Task: estimate the PET-OMat-S (machine-learned potential) result for a 2D form of MoWS4 (uniaxially strained in-plane by +3%, normal to a shortest lattice vector).
Answer: lowest optical phonon at the zone centre (negative if imaginary) 137.8 cm⁻¹

Task: estimate the PBE result for SrP2 [I4/mmm].
Answer: density 3.254 g/cm³, mean distance to the nearest neighbour 2.386 Å, lattice constant a 4.333 Å, lattice constant c 8.130 Å and mean distance from the P site to its first shell of neighbours 2.063 Å

Q: What does PBEsol give for hexagonal lanthanum oxysulfide (under uniaxial strain of -2.4% in the [0001] direction)?
A: The mean electron effective mass is 0.93 electron masses.

Task: estimate the WC result for a 2D form of Nb2SeTe3 (uniaxial Δa/a0 = +1.6% at fixed transverse dimensions, with a the shortest lattice vector).
Answer: calculated band gap 0.00 eV

Task: estimate the PET-OMAD-S (machine-learned potential) result for tungsten trioxide [Pm-3m] (under uniaxial strain of -1% in the [110] direction).
Answer: lowest optical phonon at the zone centre (negative if imaginary) -199.6 cm⁻¹

Task: estimate the rSCAN result for half-Heusler lithium zinc phosphide.
Answer: Poisson's ratio (Hill average) 0.180, longitudinal speed of sound in a polycrystal 6.316 km/s, transverse speed of sound in a polycrystal 3.944 km/s and elastic Debye temperature 519.2 K

Task: estimate the PBEsol result for Zr2SrBaO6 [P4/mmm].
Answer: shear modulus (Hill average) 95.07 GPa, Young's modulus (Hill average) 239.0 GPa, elastic constant C11 333.3 GPa, elastic constant C12 80.10 GPa and elastic constant C13 78.43 GPa

Task: estimate the r2SCAN result for beta-NiAl.
Answer: elastic constant C13 149.8 GPa, elastic constant C33 232.1 GPa, elastic constant C44 134.9 GPa, Poisson's ratio (Hill average) 0.297, longitudinal speed of sound in a polycrystal 6.892 km/s and transverse speed of sound in a polycrystal 3.706 km/s
As measured, it has a C44 of 112 GPa (B2, single crystal, 298 K) and a Poisson's ratio of 0.318 (ultrasonic pulse-echo).

Q: What does rev-vdW-DF2 give for GeBi2STe3 [R3m]?
A: The density is 7.086 g/cm³, the mean distance to the nearest neighbour is 2.947 Å, the lattice constant a is 4.265 Å, the lattice constant c is 40.41 Å and the mean distance from the Bi site to its 6 nearest neighbours is 3.092 Å.

Task: estimate the revPBE+D3(BJ) result for a 2D form of boron phosphide.
Answer: electron affinity 4.21 eV

Task: estimate the PBEsol result for La3BePS4 [P-43m] (+3.6% equibiaxial strain in (111), other strain components zero).
Answer: mean distance to the nearest neighbour 2.491 Å, shortest distance from S to its first shell of neighbours 2.116 Å and longest distance from S to its first shell of neighbours 2.143 Å

Task: estimate the PBE result for CaRu2ZrO6 [R32].
Answer: net magnetic moment 0.20 μB per atom

Q: What does PBE give for CZTS [I-4] (uniaxially strained by +1.6% along [001], zero transverse strain) (remark: doubtful: the gap is so narrow that the bands may be crossed or inverted)?
A: The calculated band gap is 0.06 eV.

Task: estimate the PET-MAD-S 1.6 (machine-learned potential) result for InGa2P2As [Imm2] (under uniaxial strain of -2.4% in the [100] direction).
Answer: volume 22.5 Å³ per atom

Task: estimate the LDA result for MnFe2Al [I4/mmm] (+0.75% biaxial strain in the (100) plane).
Answer: largest spin moment on one atom 2.055 μB

Q: What does LDA give for SnNiSrH [P4/nmm] (-2.4% (100) biaxial strain)?
A: The density of states within about 0.2 eV of the Fermi level is 0.354 states/eV per atom, the energy relative to the unstrained cell is 7.355 meV/atom and the mean in-plane stress, positive in tension is -2.644 GPa.

Q: What does PW91 give for Pb3Pd5 [Pbam] (remark: doubtful: it includes the strain energy of another functional's geometry)?
A: The formation energy is -0.18 eV per atom.

Q: What does LDA (VWN) give for La2BeSb2Se [P-6m2]?
A: The calculated smallest direct gap is 0.608 eV.

Task: estimate the PBEsol result for MoW3GeSi7 [Imm2] (+2.4% (001) biaxial strain).
Answer: volume 14.1 Å³ per atom

Task: estimate the PBEsol result for double perovskite Pb2ScSbO6.
Answer: density 8.484 g/cm³, mean distance to the nearest neighbour 2.165 Å, lattice constant a 8.093 Å and mean distance from the Sb site to its 6 nearest neighbours 1.979 Å
In experiments on it, a = 8.105 Å (double perovskite).

Q: What does r2SCAN give for Ru3Ge2 [P-6m2]?
A: The lattice constant a is 4.138 Å, the lattice constant c is 5.226 Å, the density is 9.609 g/cm³ and the mean distance to the nearest neighbour is 2.461 Å.

Task: estimate the PET-OMat-S (machine-learned potential) result for Bi3Ge [Cm].
Answer: formation energy 0.15 eV per atom

Q: What does r2SCAN give for La3TiSc2O9 [Cmmm]?
A: The density is 5.911 g/cm³, the mean distance to the nearest neighbour is 2.115 Å, the lattice constant a is 5.725 Å, the lattice constant b is 17.19 Å, the lattice constant c is 3.987 Å and the mean distance from the Sc site to its 6 nearest neighbours is 2.048 Å.

Task: estimate the SCAN result for NiCoFe2 [I-4m2].
Answer: calculated band gap 0.00 eV

Q: What does LDA give for SnGe3O8 [C2/m] (under uniaxial strain of -0.5% in the [001] direction)?
A: The longest distance from Sn to its first shell of neighbours is 2.020 Å and the mean transverse strain is 0.182 %.

Q: What does PET-MAD-S 1.6 (machine-learned potential) give for Zr [Ibam] (remark: doubtful: it relaxed to a cell whose proportions differ from the given one's by over 8%)?
A: The volume is 23.2 Å³ per atom.
Measurements on Zr (Im-3m) find a volume of 23.72 Å³/atom (diffraction).

Q: What does revPBE+D3(BJ) give for Sn2GeSi3N8 [Pm]?
A: The mean electron effective mass is 0.35 electron masses.

Q: What does MACE-MPA-0 (machine-learned potential) give for PbNi4Ce [Cmmm]?
A: The volume is 16.2 Å³ per atom.

Task: estimate the r2SCAN result for NbTaRb2O6 [Fm-3m].
Answer: calculated smallest direct gap 2.117 eV

Q: What does PBE give for WMo3N4 [P-3m1] (+3% biaxial strain in the (0001) plane)?
A: The calculated band gap is 0.00 eV.

Q: What does revPBE+D3(BJ) give for 4H-SiC [P63mc] (started as P63mc (form 2))?
A: The calculated band gap is 2.28 eV.
In experiments on it, the band gap is 3.3 eV (4H, indirect).

Task: estimate the PBEsol result for AlGa2As3 [Cm].
Answer: mean electron effective mass 0.05 electron masses